First-principles data

formula, space group, case, method, remark, result, measured
MgO, Fm-3m, "(110) surface, 9.0 Å film", r2SCAN+rVV10, -, electron affinity 2.40 eV, MgO (Fm-3m): electron affinity = 0.85 eV
rhombohedral Al₃Cu (0 1 0) surface, R3̄m, 8.4 Å film, DFT (r2SCAN), doubtful, N(E) within ~0.2 eV of E_F 0.335 states/eV per atom, -
tetragonal Ca₃BN₃ (1 1 0) surface, P4/mmm, 12.5 Å film, revPBE+D3(BJ), -, electron affinity 1.75 eV, -
A15 V₃Ge, -, -, DFT (PBEsol), doubtful, N(E) within ~0.4 eV of E_F 1.146 states/eV per atom, -
orthorhombic SnHfGe₂O₈, Cmm2, "V_O× defect (site 4 of 4), 24-atom cell, from the pure elements", DFT (PBEsol), -, defect formation energy 4.13 eV, -
willemite-II trisilicon tetranitride, -, "C_N defect, 1 in 16", DFT-LDA, doubtful: it includes the strain energy of another functional's geometry, substitution energy E_sub 4.28 eV, -
monoclinic SnSiO₄, P2, "N_O defect (site 5 of 6), 4.17% N", DFT (PBEsol), -, total magnetization of the cell 1 μ_B; highest spin magnetic moment among all atomic sites 0.495 μ_B, -
rhombohedral CdPbSSe, R3m, -, MACE-MPA-0+D3(BJ) (machine-learned potential), -, formation enthalpy -0.59 eV per atom, -
ZrSSe, R3m, "sheet, 2 layers", PBE+D3(BJ), -, cleavage energy 0.44 J m-2, -
SnSi3C4, P3m1, -, DFT (PBE), -, V/N 11.9 Å^3/atom, -
B20 ruthenium monosilicide, -, "Ru_Si× defect, 32-atom cell, Si-rich", SevenNet-0 (machine-learned potential), -, defect formation energy 3.41 eV, -
rhombohedral InScN₂, R3̄m, -, hybrid DFT (HSE06), -, calculated electronic band gap 3.12 eV, -
InLiO, P4/mmm, "(110) surface, 8.3 Å film", DFT-LDA, -, N(E) within ~0.2 eV of E_F 0.151 states/eV per atom, -
tetragonal YCaAsS, P4/mmm, -, SevenNet-l3i5 (machine-learned potential), -, bulk elastic modulus 62 GPa, -
monoclinic GaInSe₂, Cm, "nanosheet, 2 layers", PBE+D3, -, calculated electronic band gap 1.27 eV, -
hexagonal dimanganese phosphide, P6̄2m, -, DFT (PBEsol), -, a-axis lattice constant 5.998 angstrom; unit-cell edge length c 3.216 angstrom, "a = 6.081, c = 3.46 Å (Fe2P type, Mn-rich limit)"
rhombohedral GaInNSb, R3m, -, DFT (PBEsol), -, min. optical phonon freq. at Γ (imag. as negative) 57.03 cm^-1, -
monoclinic Ga₃In₂N₅, Cm, "V_N× defect (site 3 of 5), 30-atom cell", DFT (r2SCAN), -, calculated maximum gap around the Fermi energy 0.979 eV; calculated occupied-unoccupied gap 0.000 eV, "Ga3In2N5 (alloy, P63mc): band gap = 2.05 eV (film, optical transmission)"
Ta3Te2S4, -, sheet, DFT-LDA, doubtful: it includes the strain energy of another functional's geometry, mixing enthalpy ΔH_mix with respect to TaS₂ and TaTe₂ in the same 2D structure 8.94 meV per atom, -
tetragonal Pd₂CaSi₂, I4/mmm, "As_Si defect, 1 in 10", DFT (PBEsol), -, N(E) within ~0.4 eV of E_F 0.499 states/eV per atom, -
orthorhombic IrTiSi₂ (0 1 0) surface, Pmc2₁, 4.7 Å film, DFT (PBE), -, N(E) within ~0.2 eV of E_F 0.741 states/eV per atom, -
titanium monosilicide, -, "slab model of the (010) surface, about 8 Å thick, with Zr for the outermost Ti", LDA+SOC, -, calculated electronic band gap 0.00 eV, -
ilmenite-type LN (0001) surface, -, 13.9 Å film, vdW-DF, -, ionisation energy 6.76 eV, -
monoclinic MoTa₆, C2/m, -, RPBE, -, calculated electronic band gap 0.00 eV, -
rhombohedral Ga₂In₂P₃As (112̄0) surface, R3m, 10.2 Å film, DFT (PBE), -, electron affinity 4.10 eV, -
rhombohedral AlGaLa₂O₆, R3̄, "Hg_Ga defect, 1 in 4", vdW-DF-C09, -, total magnetization of the cell 1 μ_B; highest spin magnetic moment among all atomic sites 0.162 μ_B, -
beta-ZrSi, Cmcm, "(010) surface, 10.0 Å film", MACE-MPA-0 (machine-learned potential), -, surface energy γ 1.87 J m-2, -
AlGa₂AsSb₂, -, "slab model of the (010) surface, about 9 Å thick ({100} on the underlying tetragonal axes)", PW91, -, electron affinity 3.95 eV, -
monoclinic AuTeI (0 0 1) surface, P2₁/c, 14.3 Å film, HSE06@PBE, -, ionisation energy 6.42 eV, -
beta-tin(IV) nitride (0001) surface, -, 8.6 Å film, DFT (r2SCAN), -, surface energy γ 1.84 J m-2, -
orthorhombic PdPtFe₂ (1 1 0) surface, Pmmm, 4.4 Å film, DFT (PBE), -, N(E) within ~0.2 eV of E_F 0.869 states/eV per atom; spin polarization near E_F -64.86 %; highest spin magnetic moment among all atomic sites 3.048 μ_B, -
trigonal vanadium(IV) selenide, P3̄m1, "nanosheet, 2 layers", rev-vdW-DF2, not the ground state, N(E) within ~0.2 eV of E_F 0.737 states/eV per atom; spin polarization near E_F -4.80 %; highest spin magnetic moment among all atomic sites 0.254 μ_B, -